Simulation summary

LaZnSi (P-6m2), (11-20) surface, 16.7 Å film by PBEsol -> electron work function 3.57 eV
cesium hydrosulfide(101) surface (I4/m, no. 87), 12.0 Å thick layer by HSE06 -> vertical distance between the film's topmost and bottommost nuclei 9.404 Å, separation of the closest pair of atoms 1.345 Å
CdGa₂Se₂Te₂ (P1, no. 1) by HSE06 -> computed largest gap near E_F 2.000 eV, computed energy separation between the highest filled and lowest empty states 2.000 eV
HfZrSe₂Te₂ (P3m1, no. 156), V_{Zr}⁰ (site 1 of 2), relative to the pure elements, supercell of 48 atoms by r²SCAN+D3(BJ) (remark: doubtful: the cell, or its vacuum, may be too small for this result) -> defect formation energy 5.44 eV
YMnAl₃ (Pm-3m, no. 221) by HSE06 -> DOS within ~0.4 eV of E_F 0.254 states/eV per atom
Zr₂FeIn (P4/mmm, no. 123) by MACE-MPA-0 (machine-learned potential) -> atomic volume 19.3 A^3/atom
Al₄N₂PAs (R3m, no. 160) by revTPSS -> DOS within ~0.4 eV of E_F 0.100 states/eV per atom
MgLaRu (P31m, no. 157) by r²SCAN+D3(BJ)-ATM -> DOS within ~0.4 eV of E_F 0.549 states/eV per atom
platinum ditelluride (P6₃mc, no. 186) by r²SCAN+D3(BJ) -> atomic volume 26.2 A^3/atom [experimental value: PtTe2 (P-3m1): volume = 24.43 Å³/atom (diffraction)]
Ir₂InGa(110) surface (P4/mmm, no. 123), 10.5 Å thick layer by r²SCAN+SOC -> surface energy per unit area 1.60 J/m2
YNbN₂O(010) surface (Pmc2₁, no. 26), 6.2 Å thick layer by HSE06 -> surface energy per unit area 0.67 J/m2
In₂TaNbO₈ (P2, no. 3) by PBEsol -> atomic volume 12.1 A^3/atom